Simulation summary

| Compound | Space group | System | experimental value | Functional | Remark | Result |
|---|---|---|---|---|---|---|
| LiPo4Te3 | Pbam | - | - | r2SCAN+rVV10 | - | mean atomic volume 33.4 Å³/atom |
| r-BS | R-3m | - | - | r²SCAN | - | formation enthalpy -0.47 eV per atom |
| TaLuSr<sub>2</sub>S<sub>6</sub> | P2<sub>1</sub>/c | - | - | HSE06 | - | calculated electronic band gap 1.37 eV |
| TaZnBa<sub>2</sub>O<sub>6</sub> | Fm-3m | - | - | r2SCAN+rVV10 | - | formation enthalpy -2.80 eV per atom |
| IrPTe | P213 | temperature: 300 | - | r²SCAN | - | κ<sub>L</sub>,c(300 K) from DFT (r2SCAN) + phonon BTE 36.31 W/m·K; lattice thermal conductivity enhancement on isotopic purification at 300 K (r2SCAN) 7.6 % |
| AgIr3O8 | Cmmm | - | - | r²SCAN | - | magnetic moment 0.00 μB/atom |
| CdGeAs<sub>2</sub> | I-42d | temperature: 300, grain: 50 | - | Boltzmann equation in PET-MAD, on a structure that the potential relaxed and DFT didn't | - | direction-averaged κ<sub>L</sub> for 50 nm grains at 300 K from the phonon BTE with an MLIP 2.58 W/m·K |
| Co<sub>3</sub>Mn | P4/mmm | - | Co0.75Mn0.25 (alloy, Fm-3m): ordered moment = 0.6 μB (for Co, average moment), saturation moment per atom = 0.5 μB (magnetisation) | r²SCAN | - | largest local moment 3.45 μ_B; saturation magnetisation μ_0M_s 2.31 T; abs((N_↑ − N_↓)/(N_↑ + N_↓)) at E<sub>F</sub> 59 %; magnetic energy difference ΔE = E<sub>other</sub> − E<sub>FM</sub> (lowest-energy other order) 135 meV per magnetic atom |
| V<sub>3</sub>TlO<sub>8</sub> | P2<sub>1</sub>/m | (10-2) facet | - | r²SCAN | - | specific surface energy 0.27 J m-2 |
| ZrS<sub>2</sub> | P-3m1 | (0001) facet | ZrS2 (P-3m1): ionisation energy = 6.9 eV (single crystal, (001) face, photoemission threshold) | r2SCAN+rVV10 | - | valence band maximum below the vacuum level 6.77 eV |
| Hf2GaC | P63/mmc | element: Ga | - | r2SCAN, harmonic | - | softest optical mode frequency at the Γ point (r2SCAN, negative for an unstable mode) 54 1/cm; max. phonon frequency at q = 0 (r2SCAN, without NAC) 597 1/cm; lowest phonon frequency at cell-doubling wave vectors from r2SCAN (negative values denote imaginary modes) 35 1/cm; largest imaginary phonon frequency (r2SCAN, given as negative, 0 if none) 0 1/cm; maximum phonon wavenumber at the r2SCAN level 634 1/cm; average phonon frequency (r2SCAN) 251 1/cm |
| SrCs<sub>2</sub>O<sub>2</sub> | Pbcn | - | - | r²SCAN | - | mean atomic volume 26.7 Å³/atom |
| AlHf4Se4S4 | F-43m | - | - | r2SCAN+rVV10, for the best-conducting or the mean polarisation | - | photon energy for an interband contribution of 1 to the imaginary permittivity (light polarized along the best-conducting direction or polarization-averaged) 0.35 eV |
| YLa<sub>2</sub>Si<sub>6</sub>N<sub>11</sub> | P4bm | - | - | r²SCAN | - | magnetic moment 0.00 μB/atom |
| MoO3 | P63 | - | MoO3 (Pnma): static permittivity = 35 (298 K) | HSEsol | - | static ε<sub>r</sub> 15.0 |
| TmKO<sub>2</sub> | R-3m | - | - | HSE06 | 4f levels left out | calculated minimum direct band gap 5.66 eV |